formula; symmetry; case; experiment; theory; remark; result
cubic CoSeS (0 0 1) surface; P213, #198; d_slab = 5.6 Å; -; PBEsol; -; largest atomic spin magnetic moment 0.813 Bohr magnetons
rhombohedral GdRbO2; R-3m, #166; -; -; PBEsol; -; largest atomic spin magnetic moment 6.859 Bohr magnetons
rhombohedral NiBi2Sr2Te2O12; R-3, #148; -; -; PBEsol; -; largest atomic spin magnetic moment 1.526 Bohr magnetons
trigonal MnTlSbI6 (11-20) surface; P312, #149; d_slab = 7.5 Å; -; r²SCAN; -; largest atomic spin magnetic moment 4.526 Bohr magnetons
rhombohedral AlFeBi2O6; R-3, #148; -; -; TASK; not the ground state; largest atomic spin magnetic moment 4.239 Bohr magnetons
monoclinic CuSO4 (copper sulfate); P21/m, #11; sheet, 1-layer slab; -; optB86b-vdW+SOC; not the ground state; "largest atomic spin magnetic moment 0.581 Bohr magnetons; maximum absolute m_orb over all atomic sites 0.071 Bohr magnetons"
tetragonal RuCs4O4; I4/m, #87; -; -; PBEsol; not the ground state; largest atomic spin magnetic moment 1.048 Bohr magnetons
orthorhombic CuAgCs2O4; Amm2, #38; neutral missing copper atom, 32-site supercell; -; r²SCAN; doubtful; largest atomic spin magnetic moment 0.749 Bohr magnetons
orthorhombic WZrMn2O8 (1 0 0) surface; Cmmm, #65; d_slab = 9.7 Å; -; r²SCAN+rVV10; not the ground state; largest atomic spin magnetic moment 4.162 Bohr magnetons
Cu2CoCrO4; C2/m; -; -; r²SCAN+rVV10; -; largest atomic spin magnetic moment 2.498 Bohr magnetons
orthorhombic MnCaBaTe3; Cmcm, #63; -; -; AK13; not the ground state; largest atomic spin magnetic moment 4.435 Bohr magnetons
cubic Co4N (tetracobalt nitride); Pm-3m, #221; -; Co4N (Pm-3m): ordered moment 1.43 μB (film, for Co, 300 K, XMCD); HSE06; -; largest atomic spin magnetic moment 2.205 Bohr magnetons
monoclinic VHfO4 (0 0 1) surface; P21/c, #14; d_slab = 14.6 Å; -; r²SCAN; -; largest atomic spin magnetic moment 1.538 Bohr magnetons
monoclinic PuRbCsO2Br4; Cm, #8; -; -; TASK; -; largest atomic spin magnetic moment 2.767 Bohr magnetons
orthorhombic MnInF3; Ama2, #40; -; -; r²SCAN; not the ground state; largest atomic spin magnetic moment 4.270 Bohr magnetons
Zn26FeSe27; F-43m; -; -; PBEsol; -; largest atomic spin magnetic moment 3.194 Bohr magnetons